Simulation summary

- chalcopyrite CuInSe₂ (110) surface in I4̄2d, 8.2 Å thick: DFT-HSE06 valence band maximum below the vacuum level 5.67 eV; vs measured: CuInSe2 (I-42d): ionisation energy = 5.65 eV (single crystal, (011) face, photoelectron spectroscopy)
- SiO₂ (010) surface in Pna2₁, 14.2 Å thick: DFT-r2SCAN valence band maximum below the vacuum level 8.26 eV; vs measured: SiO2 (amorphous): ionisation energy = 9.4 eV
- BiSbTe3, sheet, under +0.8% of biaxial strain in its plane: r2SCAN+D3(BJ) (remark: doubtful) valence band maximum below the vacuum level 5.33 eV
- InAlO₃ (100) surface in C2/m, 18.9 Å thick: PBE+D3(BJ) valence band maximum below the vacuum level 6.61 eV
- SrAs₂O₆ (112̄0) surface in P3̄1m, 7.4 Å thick: DFT-PBEsol valence band maximum below the vacuum level 7.18 eV
- MgSn₅O₆ in Pmm2, isolated sheet, N = 2 layers: HSE06@PBE (remark: doubtful) valence band maximum below the vacuum level 4.36 eV
- CdZnTe₂ (112̄0) surface in R3m, 4.5 Å thick: HSE06@PBE valence band maximum below the vacuum level 5.92 eV
- Sc2Se2Te in R3m, sheet, 3 layers: DFT-HSE06 (remark: doubtful) valence band maximum below the vacuum level 5.78 eV
- SiGe (100) surface in I4̄m2, 3.9 Å thick hydrogen-passivated film: DFT-PBE valence band maximum below the vacuum level 5.01 eV
- InI, film with its surfaces parallel to the (010) planes, ~12 Å thick: DFT-r2SCAN valence band maximum below the vacuum level 4.64 eV
- InAl₂P₂As (100) surface in Imm2, 8.0 Å thick: DFT (LDA) valence band maximum below the vacuum level 5.71 eV
- MgCoO₂ (100) surface in Pmn2₁, 6.6 Å thick: DFT-PBE (remark: not the ground state) valence band maximum below the vacuum level 3.90 eV
- Sn₂BiSb₃Te₈ in Pm, isolated sheet, 1 monolayer: rev-vdW-DF2 valence band maximum below the vacuum level 5.12 eV
- GeSiCSn (112̄0) surface in P3m1, 7.5 Å thick: PW91 valence band maximum below the vacuum level 4.59 eV
- MgZn2O3 in Imm2, (010) surface, 19.6 Å film: DFT-r2SCAN valence band maximum below the vacuum level 6.27 eV
- Mg₃ZnO₄ (112̄0) surface in P3m1, 4.9 Å thick: r2SCAN+D4 valence band maximum below the vacuum level 5.60 eV
- zinc-blende ZnSe in F-43m, (110) surface, 12.0 Å film: PBE0@PBE valence band maximum below the vacuum level 6.75 eV; vs measured: ionisation energy = 6.82 eV ((110) face)
- InGaPSb (112̄0) surface in P3m1, 6.4 Å thick: PBE+D3(BJ) valence band maximum below the vacuum level 4.79 eV
- PdSeO3 in P21/m, sheet, 1 layer: HSE06@PBE valence band maximum below the vacuum level 6.33 eV
- Cd2SSe in P3m1, (11-20) surface, 10.5 Å film: DFT-PBE valence band maximum below the vacuum level 5.84 eV
- ZrSSe in P3m1, isolated sheet, N = 2 layers: DFT (LDA) (remark: doubtful) valence band maximum below the vacuum level 5.81 eV
- In4NPAs2 in R3m, (11-20) surface, 10.2 Å film: DFT-r2SCAN valence band maximum below the vacuum level 5.18 eV
- B₂NP (112̄0) surface in R3m, 5.8 Å thick: revPBE valence band maximum below the vacuum level 5.28 eV
- In4AlP2As3 in R3m, (11-20) surface, 6.4 Å film: PBE+D3(BJ) valence band maximum below the vacuum level 5.04 eV
- Hg₂SSe (112̄0) surface in P3m1, 8.5 Å thick: PBE+D3(BJ) valence band maximum below the vacuum level 5.49 eV
- Al₂AsSb (112̄0) surface in P3m1, 8.4 Å thick: HSEsol valence band maximum below the vacuum level 5.61 eV
- BaBiO₂Cl (100) surface in Cmcm, 8.7 Å thick: DFT (LDA) valence band maximum below the vacuum level 4.92 eV
- wurtzite GaAs (112̄0) surface in P6₃mc, 6.0 Å thick: vdW-DF-C09 valence band maximum below the vacuum level 5.30 eV; vs measured: GaAs (F-43m): ionisation energy = 5.47 eV (vacuum-cleaved surface)
- GeAsSe, neutral vacancy on the Se sublattice in a sheet, supercell of 24 atoms: PBE+D3(BJ) (remark: doubtful) valence band maximum below the vacuum level 5.46 eV
- LiNbO3-type ZnSnO3 in R3c, (11-20) surface, 8.0 Å film: DFT-PBE valence band maximum below the vacuum level 6.93 eV
- M'-type LuTaO₄ (010) surface, 16.2 Å thick: DFT-PBE valence band maximum below the vacuum level 7.73 eV
- GaAlP2 in P3m1, (11-20) surface, 7.8 Å film: DFT (LDA) valence band maximum below the vacuum level 5.89 eV